Computed values

[HSE06 hybrid DFT] TiO2 [P6222]: calculated bandgap = 5.08 eV; vs experiment: TiO2 (phase not stated): band gap 3.03 eV (0 K, direct)
[HSE03] ReSTe [F4̄3m], (001) facet, film 15.3 angstroms in thickness: calculated bandgap = 0.00 eV
[HSE06 hybrid DFT] SnGeSe2, sheet: calculated bandgap = 1.38 eV
[HSE06@PBE] GaS [R-3m], sheet, 1 layer: calculated bandgap = 3.43 eV; vs experiment: GaS (3-layer polytype, R-3m): band gap 2.55 eV (film, room-temperature photoluminescence)
[HSE03] Al₆P₃As₂Sb [C2], (100) facet, film 12.0 angstroms in thickness: calculated bandgap = 1.32 eV
[DFT (PBE)] TaNbC₂ [P6̄m2], (112̄0) facet, film 6.0 angstroms in thickness: calculated bandgap = 0.00 eV
[DFT (PBEsol)] MgZnTe2 [P3m1], (11-20) surface, 4.4 Å film: calculated bandgap = 2.82 eV
[WC] Sn₂SiGe [Imm2], (110) facet, d_slab = 12.4 Å, hydrogen termination: calculated bandgap = 0.58 eV
[PBE0@PBE] CdZnSn2O6 [R3]: calculated bandgap = 3.38 eV
[HSE06@PBE] NaLiS2 [C2/m]: calculated bandgap = 2.48 eV
[HSE06 hybrid DFT] SnGeCr2Te6, sheet: calculated bandgap = 0.90 eV
[HSE06@PBE] α-NaH2N [Fddd]: calculated bandgap = 3.27 eV